1. Ni4GeSi3 (space group R3): PET-OMat-S (machine-learned potential) volume 12 Å³/atom
2. ferruccite (NaBF4) (space group Cmcm): DFT-r2SCAN electron effective mass 0.63 m_e
3. rhombohedral InCuC$_2$O$_6$ (space group R$\bar{3}$, no. 148): DFT-PBEsol lattice constant a 4.791 Å, lattice constant c 15.58 Å, density 4.799 g/cm³, mean distance to the nearest neighbour 1.476 Å, shortest distance from C to its first shell of neighbours 1.297 Å, longest distance from C to its first shell of neighbours 1.297 Å
4. monoclinic Sn$_2$GeSiO$_8$ (space group Pm, no. 6), +1% isotropic strain within the (001) plane: PBE+D3(BJ) hole mass (harmonic mean over directions) 1.648 m_e, energy relative to the unstrained cell 1.768 meV/atom, mean in-plane stress, positive in tension 2.610 GPa
5. cubic BiTe (space group Fm$\bar{3}$m, no. 225): DFT (LDA) density of states within about 0.2 eV of the Fermi level 0.750 states/eV per atom, mean Fermi velocity 12.71 10⁵ m/s
6. monoclinic MoWS$_2$Se$_2$ (space group Pm, no. 6): PBE0 computed smallest direct gap 2.701 eV [lab value: MoWS2Se2 (alloy, P63/mmc): optical gap 1.74 eV (nanostructure, UV-Vis absorbance)]
7. orthorhombic OsCoY$_2$O$_7$ (space group Imma, no. 74): DFT-r2SCAN largest spin moment on one atom 2.740 μB
8. Cu3Au-type Rh$_3$Hf, pressurized to 10 GPa: PET-OMat-S (machine-learned potential) volume 15 Å³/atom [lab value: Rh3Hf (Pm-3m) at ambient pressure: volume 14.96 Å³/atom (diffraction)]
9. cubic TiN (space group Fm$\bar{3}$m, no. 225), cell parameters taken from HfN: DFT-PBE (remark: without LO-TO splitting) highest zone-center phonon 292 cm-1
10. rock-salt YN (space group Fm$\bar{3}$m, no. 225): DFT (LDA) (remark: without LO-TO splitting) highest zone-center phonon 193 cm-1
11. orthorhombic GaInTeSe (space group Ima2, no. 46): DFT-r2SCAN formation energy -0.5 eV/atom
12. rhombohedral TlYO$_3$ (space group R32, no. 155): DFT-PBEsol hole mass (harmonic mean over directions) 2.121 m_e
13. rhombohedral NbAlCr$_2$Te$_6$ (space group R3, no. 146): DFT-HSE06 magnetic moment 0.4 μB/atom
14. monoclinic ordered Sn$_{0.5}$Si$_{0.5}$O$_2$ (space group P2$_1$, no. 4): HSEsol computed smallest direct gap 4.213 eV
15. monoclinic Zn$_2$Ga$_2$InAlO$_8$ (space group Pm, no. 6), uniaxial [100] strain of -1.5%: PET-OMat-S (machine-learned potential) volume 11 Å³/atom
16. trigonal GaInCu$_2$O$_4$ (space group P$\bar{3}$m1, no. 164), +2.4% isotropic strain within the (0001) plane: DFT-PBEsol strain normal to the (0001) plane -1.291 %
17. cubic Ir$_3$Nb (space group Pm$\bar{3}$m, no. 221): r2SCAN+rVV10 volume 15 Å³/atom [lab value: volume 14.75 Å³/atom (diffraction)]
18. rhombohedral Sn$_2$ZnHgO$_6$ (space group R3, no. 146), +1.2% isotropic strain within the (0001) plane: optB88-vdW energy relative to the unstrained cell 3.492 meV/atom, mean in-plane stress, positive in tension 3.396 GPa
19. tetragonal HfMgO$_3$ (space group P4mm, no. 99): DFT-PBEsol (remark: doubtful) hole mass (harmonic mean over directions) 1.779 m_e
20. orthorhombic GaInAsP (space group Pmm2, no. 25): DFT-PBEsol volume 24 Å³/atom
21. hexagonal CuNiPt$_2$ (space group P$\bar{6}$m2, no. 187): DFT-r2SCAN magnetic moment 0.3 μB/atom
22. B1 LiCl: DFT-PBEsol shear modulus (Hill average) 23.74 GPa, Young's modulus (Hill average) 58.15 GPa, elastic constant C11 63.61 GPa, elastic constant C12 20.98 GPa, elastic constant C44 25.51 GPa [lab value: shear modulus 19.3 GPa, Young's modulus 47.97 GPa (NaCl structure, polycrystal, 298 K, Voigt-Reuss-Hill average of single-crystal constants, from single-crystal elastic constants), C11 49.27 GPa (B1, single crystal, 298 K, adiabatic), C12 22.6 GPa (rock salt, single crystal), C44 24.6 GPa (NaCl structure, single crystal, 298 K, adiabatic, ultrasonic)]
23. rhombohedral ordered AlP$_{0.5}$As$_{0.5}$ (space group R3m, no. 160), -1% isotropic strain within the (0001) plane: DFT-r2SCAN computed band gap 1.7 eV
24. orthorhombic Pb$_2$Cs$_2$Cl$_3$I$_3$ (space group Pmm2, no. 25), pressurized to 1.5 GPa: HSE06@PBE computed band gap 2.3 eV